1. Si5C (space group I-4m2): PET-MAD-S 1.6 (machine-learned potential) volume 16.4 Å³/atom
2. CdIn4Bi4S (space group R3m): DFT (r2SCAN) lowest optical phonon at the zone centre (negative if imaginary) 18.61 cm⁻¹
3. B1 MgO, uniaxially strained by +1% along [111]: LC-ωPBE calculated smallest direct gap 12.20 eV, energy relative to the unstrained cell 0.984 meV/atom, uniaxial stress, positive in tension 3.656 GPa; vs observed: unstrained MgO (rocksalt, Fm-3m): band gap = 7.5 eV (approximate value)
4. CaAgZnSi$_2$ (space group I$\bar{4}$m2, tetragonal): PET-OMat-S (machine-learned potential) elastic constant C44 47.18 GPa, Poisson's ratio (Hill average) 0.254, longitudinal speed of sound in a polycrystal 5.191 km/s, transverse speed of sound in a polycrystal 2.980 km/s, elastic Debye temperature 370.9 K
5. YTiSe (space group P4/nmm): MACE-MPA-0 (machine-learned potential) lowest optical phonon at the zone centre (negative if imaginary) 61.51 cm⁻¹
6. Fr$_2$RbH$_3$ (space group I4/mmm, tetragonal), -2% equibiaxial strain in (100): DFT (r2SCAN) (remark: without LO-TO splitting) highest zone-center phonon frequency 673 cm-1
7. Cd4SSe3 (space group Cm): hybrid DFT (HSE06) formation energy -0.77 eV/atom
8. Ba4MgCdBi4 (space group Cm): DFT-PBEsol shear modulus (Hill average) 15.48 GPa, Young's modulus (Hill average) 39.41 GPa, highest zone-centre vibration of the computed cell 216.4 cm⁻¹, energy of mixing from Ba2MgBi2 and Ba2CdBi2 in the Cmc21 structure 0.260 meV/atom, Poisson's ratio (Hill average) 0.273, longitudinal speed of sound in a polycrystal 2.754 km/s
9. ordered AgAl$_{0.5}$Ga$_{0.5}$SeTe (space group C2, monoclinic): DFT (r2SCAN) (remark: without LO-TO splitting) highest zone-center phonon frequency 339 cm-1
10. Ag3Tl2BiO6 (space group C2/m), +0.8% biaxial strain in the (100) plane: TASK calculated band gap 1.65 eV
11. ordered In$_{0.5}$Al$_{0.5}$P$_{0.25}$Sb$_{0.25}$As$_{0.5}$ (space group Pm, monoclinic): DFT (r2SCAN) volume 26.3 Å³/atom
12. FeB$_2$O$_4$ (space group C2/c, monoclinic): DFT (r2SCAN) (remark: not the ground state) calculated band gap 0.74 eV
13. chalcopyrite MgSnP$_2$: hybrid DFT (HSE06) formation energy -0.39 eV/atom
14. Lu2Si2O7 (space group C2/m): DFT (LDA) volume 12.3 Å³/atom; vs observed: volume = 12.51 Å³/atom (293 K, diffraction)
15. CaAuAs (space group P$\bar{6}$m2, hexagonal): hybrid DFT (HSE06) bulk modulus 65 GPa
16. Sc$_2$Te$_2$S (space group C2/c, monoclinic): DFT (r2SCAN) formation energy -1.62 eV/atom
17. Ca2ZnNi2 (space group Immm), +0.8% biaxial strain in the (100) plane: hybrid DFT (HSE06) calculated band gap 0.00 eV
18. HfZn$_7$ (space group Fm$\bar{3}$m, cubic): DFT (LDA) volume 14.8 Å³/atom
19. vacancy-ordered double perovskite Cs$_2$HfBr$_6$: HISS lowest optical phonon at the zone centre (negative if imaginary) 24.28 cm⁻¹
20. HfPtSSe$_3$ (space group Pm, monoclinic): optB88-vdW lowest optical phonon at the zone centre (negative if imaginary) 64.21 cm⁻¹
21. chalcopyrite CuAlS$_2$: DFT (r2SCAN) (remark: without LO-TO splitting) highest zone-center phonon frequency 442 cm-1; vs observed: highest zone-centre phonon = 446 cm⁻¹ (single crystal, 300 K, Raman scattering)
22. CoNi$_7$ (space group Fm$\bar{3}$m, cubic), keeping the CoIr$_7$ lattice: TM net magnetic moment 0.90 μB/atom
23. ZrTe (space group P-6m2): DFT-PBEsol elastic constant C33 205.3 GPa, elastic constant C44 114.4 GPa, Poisson's ratio (Hill average) 0.251, longitudinal speed of sound in a polycrystal 4.928 km/s, transverse speed of sound in a polycrystal 2.840 km/s, elastic Debye temperature 328.6 K
24. Fe$_3$PtB$_2$ (space group Fmm2, orthorhombic), keeping the Fe$_3$NiB$_2$ lattice: SevenNet-l3i5 (machine-learned potential) (remark: without LO-TO splitting) highest zone-center phonon frequency 499 cm-1
25. PtNiSi (space group P3m1, trigonal), uniaxially strained by +2.4% along [1$\bar{1}$00]: HSEsol density of states within about 0.2 eV of the Fermi level 0.302 states/eV per atom, energy relative to the unstrained cell 3.149 meV/atom, uniaxial stress, positive in tension 2.871 GPa
26. CaTiF$_6$ (space group Fm$\bar{3}$m, cubic), uniaxially strained by +1% along [110]: DFT-PBEsol energy relative to the unstrained cell 0.189 meV/atom, uniaxial stress, positive in tension 0.350 GPa
27. AlB2-type ZrB$_2$, +4.5% [11$\bar{2}$0]/[1$\bar{1}$00] shear strain: DFT-PBEsol density of states within about 0.2 eV of the Fermi level 0.101 states/eV per atom, energy relative to the unstrained cell 17.22 meV/atom, shear stress 12.08 GPa
28. YInF$_6$ (space group Fm$\bar{3}$m, cubic): SevenNet-0 (machine-learned potential) shear modulus (Hill average) 31.74 GPa, Young's modulus (Hill average) 84.61 GPa, elastic constant C11 204.0 GPa, elastic constant C12 24.55 GPa, elastic constant C44 13.02 GPa, Poisson's ratio (Hill average) 0.333
29. CoZn$_3$Te$_4$ (space group P$\bar{4}$2m, tetragonal): DFT (LDA) (remark: doubtful: it includes the strain energy of another functional's geometry) formation energy -0.20 eV/atom
30. MgCd2WO6 (space group R3), at 5 GPa: DFT-PBEsol lowest optical phonon at the zone centre (negative if imaginary) 11.67 cm⁻¹, mean electronic relative permittivity 5.585, long-wavelength refractive index (mean over directions) 2.363, birefringence (extraordinary less ordinary index) -0.026
31. Ga$_6$AlP$_3$Sb$_4$ (space group R3m, rhombohedral): PET-OMAD-S (machine-learned potential) volume 24.8 Å³/atom
32. TaCoNi (space group Imma): DFT (r2SCAN) formation energy -0.15 eV/atom